Simulation summary

Crystal & Space group & Case & Method & Remark & Result & experimental value \\
\hline
Ni2PtAg3Bi6 & R-3 & - & r2SCAN+rVV10 & - & average volume per atom 23 Å³ per atom & - \\
Ag2 Hg1 Pb1 S1 Te3 & Cm & - & PET-OMAD-S (machine-learned potential) & - & average volume per atom 31 Å³ per atom & - \\
Co1 Ga3 Ni2 & P4/mmm & at p = 8 GPa & SevenNet-0 (machine-learned potential) & without LO-TO splitting & top zone-centre optical mode 244 cm-1 & - \\
Ba4 Pb1 Te5 & I4/mmm & - & PET-OMat-S (machine-learned potential) & - & elastic stiffness constant C$_{44}$ 10.21 GPa; Poisson's ratio (Hill) 0.264; longitudinal sound speed in the polycrystalline material 3.051 km/s; polycrystalline transverse sound velocity 1.729 km/s; θ$_D$ from the mean sound velocity 163.5 K & - \\
NiCuPb2 & P-3m1 & - & DFT-LDA & without LO-TO splitting & top zone-centre optical mode 214 cm-1 & - \\
Ca1 Pd7 & Fm$\bar{3}$m & - & SevenNet-l3i5 (machine-learned potential) & - & bulk modulus K 141 GPa & - \\
Ag2B2S3Se & C2 & - & DFT-LDA & - & electron effective mass m* 0.35 m₀ & - \\
Ag1 Hg1 P1 Se4 & Pc & - & DFT (PBEsol) & without LO-TO splitting & top zone-centre optical mode 407 cm-1 & - \\
Al3 Zn1 & P$\bar{6}$m2 & - & DFT-LDA & - & average volume per atom 16 Å³ per atom & - \\
Cu1 Nb1 Ru2 & Fm$\bar{3}$m & - & DFT (PBEsol) & - & elastic stiffness constant C$_{44}$ 127.0 GPa; direction-averaged ω$_p$ 5.442 eV; orientation-averaged ρλ product 6.810 10⁻¹⁶ Ω m²; Poisson's ratio (Hill) 0.376 & - \\
InS & I4/mmm & - & hybrid DFT (HSE06) & - & calculated minimum direct band gap 0.985 eV & InS (β, orthorhombic): smallest direct gap = 2.58 eV \\
Bi1 In1 Te2 & R3m & - & DFT (PBEsol) & - & VRH shear modulus G 15.44 GPa; VRH-averaged elastic modulus E 39.80 GPa; elastic stiffness constant C$_{11}$ 45.52 GPa; elastic stiffness constant C$_{12}$ 19.63 GPa; elastic stiffness constant C$_{13}$ 24.00 GPa; elastic stiffness constant C$_{33}$ 60.14 GPa & - \\
Ag1 Bi2 In2 Pd1 & F222 & - & PET-OMat-S (machine-learned potential) & without LO-TO splitting & top zone-centre optical mode 138 cm-1 & - \\
As3 Pd1 Zr2 & P$\bar{4}$m2 & - & PET-MAD-S 1.6 (machine-learned potential) & - & bulk modulus K 112 GPa & - \\
zinc-blende aluminium nitride & - & +3% equibiaxial strain in (001) & WC & - & average volume per atom 11 Å³ per atom & unstrained AlN (P63mc): volume = 10.43 Å³/atom (diffraction) \\
Li4Al4Si3Ge & P-43m & - & DFT (PBEsol) & - & bulk modulus K 64 GPa & - \\
Au6 Bi1 Sb3 Sn2 & Amm2 & - & DFT (r2SCAN) & - & E$_{form}$ 0.0 eV atom⁻¹ & - \\
Hf2 N3 Nb1 & Immm & - & PET-MAD-S 1.6 (machine-learned potential) & without LO-TO splitting & top zone-centre optical mode 528 cm-1 & - \\
Cu1 Na5 O4 & C2/m & - & DFT (PBEsol) & - & calculated E$_{gap}$ 0.8 eV & - \\
V3P & Pm-3n & - & hybrid DFT (HSE06) & - & E$_{form}$ -0.8 eV atom⁻¹ & - \\
ordered Mg$_{0.5}$Hg$_{0.5}$S & P$\bar{4}$m2 & at p = 1 GPa & PET-OMat-S (machine-learned potential) & - & direction-averaged lattice contribution to the thermal conductivity at 300 K 2.744 W/(m·K); phonon thermal conductivity κ$_{ph}$ in the plane normal to c at 300 K 3.356 W/(m·K); c-axis κ$_{lat}$ at 300 K 1.522 W/(m·K); κ$_l$,avg (300 K, no isotope scattering) 2.784 W/(m·K) & - \\
CaNiSe2 & Cmcm & - & PBEsol+DMFT & - & largest local d moment surviving at long times in the paramagnet 0.204 μ_B; max. d-shell μ$_{inst}$ 0.967 μ_B; mass enhancement factor 1.541 & - \\
Al4 N3 P1 & Cm & - & DFT (r2SCAN) & - & average volume per atom 13 Å³ per atom & - \\
In3GaN3Sb & R3m & - & DFT (r2SCAN) & - & mass per unit volume 6.525 g/cc; ⟨d$_{NN}$⟩ 2.161 Å; unit-cell edge length a 3.681 Å; c-axis lattice parameter 37.60 Å; ⟨d$_{NN}$⟩ (N site, 4-fold coordination) 2.186 Å & - \\
Ag3 C6 Li1 Na2 & R32 & +1.5% uniaxial strain parallel to [11$\bar{2}$0] & DD-RSH-CAM & - & calculated E$_{gap}$ 4.4 eV & - \\
Cd2 Se3 Zn1 & Cc & - & rVV10 & doubtful: it includes the strain energy of another functional's geometry & E$_{form}$ -0.6 eV atom⁻¹ & - \\
F6 Ni1 Pt1 & R$\bar{3}$ & +0.75% equibiaxial strain in (10$\bar{1}$0) & hybrid DFT (HSE06) & - & c-axis lattice parameter 13.72 Å; mass per unit volume 6.025 g/cc; ⟨d$_{NN}$⟩ 1.943 Å; shortest Pt nearest-neighbour distance 1.934 Å; maximum first-shell bond length around platinum 1.935 Å; strain perpendicular to the (10$\bar{1}$0) plane -0.547 % & unstrained F6 Ni1 Pt1 (LiSbF6 type, R-3): density = 6.35 g/cm³ (powder); unstrained F6 Ni1 Pt1 (R-3): c = 13.756 Å (single crystal, X-ray diffraction) \\
Ba1 Ga2 O6 Pb1 & R$\bar{3}$ & - & mTASK & - & electron effective mass m* 0.54 m₀ & - \\
Ni5SiAs & P4/mmm & - & hybrid DFT (HSE06) & - & minimum optical phonon frequency ω$_{min}$ at the Γ point (imaginary modes negative) 142.4 cm-1 & - \\
Ag1 Y1 Zn4 & F$\bar{4}$3m & - & hybrid DFT (HSE06) & - & mean density of states in a window of roughly ±0.2 eV centred on E$_F$ 0.457 states/eV per atom & - \\
ZrNbMoN3 & P6322 & - & DFT (PBEsol) & - & bulk resistivity at room temperature 41 uOhm cm & - \\
Ni8 V1 & I4/mmm & - & DFT (r2SCAN) & - & minimum optical phonon frequency ω$_{min}$ at the Γ point (imaginary modes negative) 180.4 cm-1 & - \\